DFT results

Calculations on calcium promethium platinum nitride (CaPm₃₀PtN₃₀) (#148) with DFT-HSE06 (remark: 4f levels left out) yield a calculated band gap of 1.20 eV. Calculations on calcium magnesium sulfide (Ca₄MgS₅) (#87) with DFT-r2SCAN yield a calculated band gap of 2.96 eV. Calculations on copper indium zirconium sulfide (CuInZrS₃) (#62) with DFT-HSE06 yield a calculated band gap of 1.11 eV. With HSE06 with spin-orbit coupling, we obtain for Zn₂Be₈PoTe₉ (#6) a calculated band gap of 1.38 eV. Calculations on ScGa₅(BO₃)₆ (#147) with DFT-r2SCAN yield a calculated band gap of 5.07 eV. With an optimally tuned hybrid with spin-orbit coupling, we obtain for zinc tungsten nitride (Zn₃WN₄) (#31) a calculated band gap of 3.87 eV. Experimentally, Zn3WN4 (Pmn21) has a band gap of 4.0 eV (powder, diffuse reflectance). With DFT-r2SCAN, we obtain for thallium sulfide (Tl₂S₃) (#156) a calculated band gap of 0.36 eV. Calculations on mercury zinc telluride (HgZn₂Te₃) (#9) (start: HSE06) with GW (G0W0 from HSE06) yield a calculated band gap of 1.78 eV. With DFT-HSE06, we obtain for LiSiB₆ (#64) a calculated band gap of 2.36 eV. With r²SCAN+D4, we obtain for bismuth gold telluride (Bi₄AuTe₃) (#166) a calculated band gap of 0.00 eV. With r²SCAN+rVV10, we obtain for barium uranium oxide (Ba₃UO₆) (#148) a calculated band gap of 2.57 eV. Calculations on barium tantalum oxide (BaTa₂O₆) (#162) with DD-r²SCANH with spin-orbit coupling yield a calculated band gap of 7.19 eV. As measured, BaTa2O6 (orthorhombic) has a band gap of 4.1 eV. Calculations on barium manganese tin germanide (Ba₉MnSn₈Ge₉) (#160) with DFT-HSE06 yield a calculated band gap of 0.07 eV. With DFT-HSE06, we obtain for pyrochlore La₂Hf₂O₇ (#227) a calculated band gap of 6.00 eV. In experiments on La2Hf2O7 (Fd-3m), the band gap is 5.6 eV (film, photoconductivity). With DFT-r2SCAN, we obtain for CaCN₂ (#166) a calculated band gap of 4.00 eV. Calculations on Al₅Si₁₈C₂₀PN₄ (#1) with HSEsol yield a calculated band gap of 2.44 eV. Calculations on thorium ruthenium phosphide (ThRu₂P₂) (#62) with DFT-HSE06 yield a calculated band gap of 0.56 eV. Calculations on Cd4TaNb3O14 (R-3m) with DFT-HSE06 yield a calculated band gap of 3.56 eV. With DFT-HSE06, we obtain for Ca₅(PO₄)₃Br (#176) a calculated band gap of 6.10 eV. With HSE06 with spin-orbit coupling, we obtain for ordered Mg₀.₅Hg₀.₅Te (#115) a calculated band gap of 1.13 eV. With DFT-HSE06, we obtain for HgWO4 (Pbcn) a calculated band gap of 3.62 eV. With HSE06+D3, we obtain for Hg2ZnTe3 (Cc) a calculated band gap of 0.77 eV. With DFT-HSE06, we obtain for CuV2O6 (P-1) a calculated band gap of 3.50 eV. With DFT-HSE06, we obtain for Sn(OH)F (P212121) a calculated band gap of 3.44 eV.